* PbMgS2 in #160: DFT-LDA average volume per atom 27 Å3/atom
* Hf2NbO6 in #164: MACE-MPA-0 (machine-learned potential) average volume per atom 11 Å3/atom
* monoclinic ZrO2 in P21/c: GGA-PBE average volume per atom 12 Å3/atom; vs lab value: volume 11.88 Å³/atom (diffraction)
* Fe3Ni3AlSb in Amm2: GGA-PBEsol average volume per atom 12 Å3/atom
* Y2Bi2AsCl in #156: r2SCAN+rVV10 average volume per atom 30 Å3/atom
* IrRhPt6 in #187, biaxially strained by -2.4% in the (0001) plane: SevenNet-0 (machine-learned potential) average volume per atom 15 Å3/atom
* zinc-blende CdS in F-43m, -1% biaxial strain in the (001) plane: GGA-PBEsol average volume per atom 24 Å3/atom; vs lab value: unstrained CdS (F-43m): volume 24.81 Å³/atom (diffraction)
* ilmenite CdSnO3 in R-3: SevenNet-l3i5+D3(BJ) (machine-learned potential) average volume per atom 13 Å3/atom